In2AsSb [C222], -0.5% uniaxial strain along [100]
functional: DFT-PBE
density of states within about 0.2 eV of the Fermi level: 0.418 states/eV per atom
energy relative to the unstrained cell: 0.175 meV/atom
uniaxial stress, positive in tension: -0.287 GPa

orthorhombic potassium sodium chloride K3Na2Cl5 [No. 71], +0.5% uniaxial strain along [010]
functional: DFT-PBE
calculated smallest direct gap: 4.950 eV

In6Te7 [P21/m]
functional: DFT-PBEsol
density: 6.706 g/cm³
mean distance to the nearest neighbour: 2.932 Å
lattice constant a: 9.889 Å
lattice constant b: 4.359 Å
lattice constant c: 18.44 Å
β of the conventional cell: 99.60 °

cubic zirconium platinum silicide ZrPtSi [No. 216]
functional: optB88-vdW
shear modulus (Hill average): 59.96 GPa
Young's modulus (Hill average): 159.2 GPa
elastic constant C11: 216.9 GPa
elastic constant C12: 123.0 GPa
elastic constant C44: 70.63 GPa

NaPd3 [I4/mmm], +3% biaxial strain in the (001) plane
functional: PET-OMat-S (machine-learned potential)
volume: 16.5 Å³ per atom

orthorhombic cadmium mercury zinc sulfide CdHg2Zn2S5 [No. 44]
functional: DFT-PBE
lowest optical phonon at the zone centre (negative if imaginary): 24.45 cm⁻¹

NaLiNb2O6 [R3], +1.5% shear strain between [0001] and [11-20]
functional: DFT-PBE
mean distance to the nearest neighbour: 1.968 Å
shortest distance from Nb to its first shell of neighbours: 1.887 Å
longest distance from Nb to its first shell of neighbours: 2.142 Å

orthorhombic Ti2TaWAl8 intermetallic [No. 44]
functional: PET-OMat-S (machine-learned potential)
lowest optical phonon at the zone centre (negative if imaginary): 100.5 cm⁻¹

tetragonal zirconium titanate [No. 123]
functional: HSEsol
calculated band gap: 2.67 eV
expt.: ZrTiO4 (alloy, Pbcn): band gap = 3.65 eV (diffuse reflectance at room temperature)

wurtzite aluminum monophosphide [No. 186]
functional: DFT (LDA)
remark: without LO-TO splitting
top optical phonon: 443 cm⁻¹

orthorhombic Mo2Ru3Ag3 intermetallic [No. 38], +5.4% shear strain between [001] and [010]
functional: DFT-PBEsol
density of states within about 0.2 eV of the Fermi level: 0.677 states/eV per atom
energy relative to the unstrained cell: 11.01 meV/atom
shear stress: 4.309 GPa

InGaAsSb [R3m], -1% biaxial strain in the (0001) plane
functional: DFT-PBE
density of states within about 0.2 eV of the Fermi level: 0.124 states/eV per atom
energy relative to the unstrained cell: 1.737 meV/atom
mean in-plane stress, positive in tension: -0.899 GPa

wadsleyite (dimagnesium silicate) [No. 74]
functional: rigid-ion Morse (force field)
volume: 9.9 Å³ per atom
expt.: volume = 9.61 Å³/atom (diffraction)

hexagonal Ti3Fe3Sn2 intermetallic [No. 187], on the lattice of Mn3Fe3Sn2
functional: revTPSS
net moment: 0.43 μB per atom

Co2Cl3Br3, 2D sheet
functional: DFT-PBE
remark: doubtful
ionization potential: 6.58 eV

hexagonal Li2MgPb intermetallic [No. 194]
functional: PET-OMat-S (machine-learned potential)
energy of formation: -0.23 eV per atom

tetragonal hafnium vanadium nitride HfVN2 [No. 123], spins alternating (110) planes
functional: DFT-PBEsol
net moment: 0.00 μB per atom

monoclinic Mg10TlAl intermetallic [No. 5]
functional: DFT-PBE
volume: 22.5 Å³ per atom

trigonal Mo2S3Se [No. 164], +1% biaxial strain in the (0001) plane
functional: PBE+D3(BJ)
lattice constant a: 3.211 Å
lattice constant c: 24.40 Å
density: 5.596 g/cm³
mean distance to the nearest neighbour: 2.428 Å
shortest distance from Mo to its first shell of neighbours: 2.404 Å
longest distance from Mo to its first shell of neighbours: 2.523 Å

monoclinic lead germanide PbGe5 [No. 12], +1.5% uniaxial strain along [100]
functional: PET-MAD-S 1.6 (machine-learned potential)
energy relative to the unstrained cell: 1.314 meV/atom
uniaxial stress, positive in tension: 1.085 GPa

tetragonal NbZrSi2O8 [No. 119]
functional: PET-OMat-S (machine-learned potential)
volume: 11.1 Å³ per atom

InGa3Sb4 [P-4m2]
functional: DFT-PBEsol
remark: without LO-TO splitting
top optical phonon: 215 cm⁻¹

rhombohedral cesium copper fluoride CsCuF2 [No. 166]
functional: PBEsol+U
remark: doubtful
hole mass (harmonic mean over directions): 3.443 m_e

trigonal In2SeS [No. 164]
functional: DFT (LDA)
calculated band gap: 0.45 eV

monoclinic GeSi2N4 [No. 11], at 5 GPa
functional: vdW-DF-C09
calculated smallest direct gap: 3.990 eV

RbAlPBr [Cc], +1.5% biaxial strain in the (100) plane
functional: PBE+D3(BJ)
hole mass (harmonic mean over directions): 2.118 m_e
energy relative to the unstrained cell: 1.333 meV/atom
mean in-plane stress, positive in tension: 0.473 GPa

rhombohedral Cd2SnGeO6 [No. 146]
functional: LAK
calculated band gap: 1.88 eV

trigonal CuNi2AuSn2 intermetallic [No. 164]
functional: DFT (LDA)
density of states within about 0.2 eV of the Fermi level: 0.341 states/eV per atom

tetragonal lead zirconium titanium oxide Pb3ZrTi2O9 [No. 99], +2.4% uniaxial strain along [001], other dimensions held
functional: DFT-PBE
calculated smallest direct gap: 2.909 eV

tetragonal barium titanium tin oxide Ba2TiSnO6 [No. 123], +1.5% uniaxial strain along [110]
functional: DFT-r2SCAN
remark: doubtful
hole mass (harmonic mean over directions): 1.273 m_e

orthorhombic Re3Co3Pt2 intermetallic [No. 38]
functional: PET-OMat-S (machine-learned potential)
bulk modulus: 251 GPa

tetragonal magnesium cadmium zinc sulfide Mg2CdZnS4 [No. 121]
functional: DFT-PBE
lowest optical phonon at the zone centre (negative if imaginary): 76.31 cm⁻¹
mean electronic relative permittivity: 4.923
long-wavelength refractive index (mean over directions): 2.219
birefringence (extraordinary less ordinary index): -0.036